Computed values

tetragonal MoGeSi (space group I4mm) / MACE-MPA-0 (machine-learned potential) / volume: 14 Å3/atom
orthorhombic Nb5V2C3N4 (space group Imm2), +1.2% (001) biaxial strain / DFT (PBEsol) / d_max from C to its first coordination shell: 2.204 Å / strain component in the direction normal to (001): -0.942 %
tungsten disulfide, free-standing 2D crystal, uniaxially strained in-plane by +1.6%, normal to a shortest lattice vector / DFT (PBE) / EA: 4.0 eV
TiSnS2Se2 (space group Cm) / PET-OMat-S (machine-learned potential) / formation enthalpy: -0.7 eV per atom
α-germanium monosulfide, -1% uniaxial strain parallel to [001] / HSE06@PBE / calculated minimum direct band gap: 1.752 eV; vs experiment: unstrained GeS (Pnma): smallest direct gap 1.6 eV (single crystal, room-temperature absorption)
rhombohedral K2BiSbO6 (space group R3), -1.5% (10-10) biaxial strain / DFT (PBE) / calculated minimum direct band gap: 1.663 eV
rhombohedral VTaC2 (space group R-3m), (0001) plane strained biaxially by +1%, remaining dimensions unchanged / DFT (PBE) / average nearest-neighbour interatomic distance: 2.165 Å / shortest Ta–neighbor distance in the first coordination shell: 2.212 Å / d_max from Ta to its first coordination shell: 2.212 Å
hexagonal AlB2N3 (space group P63mc), +1% (0001) biaxial strain / HSE06@PBE / calculated minimum direct band gap: 6.668 eV
monoclinic HfGe3O8 (space group C2/m) / HSEsol / calculated bandgap energy: 3.3 eV
orthorhombic barium disulfide (space group Cmmm) / PBEsol+D3(BJ) (remark: doubtful: it includes the strain energy of another functional's geometry) / relative energy vs. the I4/mmm polymorph: 2.17 meV/atom
trigonal ScGe2SbTe5 (space group P3m1), -1.5% (0001) biaxial strain / rev-vdW-DF2 / strain component in the direction normal to (0001): 1.208 %
rhombohedral In4Ga3As7 (space group R3m) / DFT (PBE) / volume: 27 Å3/atom
zinc-blende cadmium sulfide, +1.5% (111) biaxial strain / DFT (PBE) / E_strained − E_unstrained: 3.401 meV/atom / mean in-plane stress σ∥ (positive = tensile): 1.379 GPa
orthorhombic Zr2SiGe (space group Pmmm) / PET-OMat-S (machine-learned potential) / lowest zone-center optical phonon frequency (negative if imaginary): 93.41 1/cm
trigonal MgZnPI (space group P3m1) / GW (G0W0@PBE) / calculated bandgap energy: 2.0 eV
rhombohedral Si2GeSn (space group R3m), +1% uniaxial strain parallel to [0001] / DFT (PBE) / a-axis length: 4.106 Å / lattice constant c: 20.55 Å / mass per unit volume: 4.109 g/cm³ / average nearest-neighbour interatomic distance: 2.483 Å / shortest Ge–neighbor distance in the first coordination shell: 2.430 Å / d_max from Ge to its first coordination shell: 2.597 Å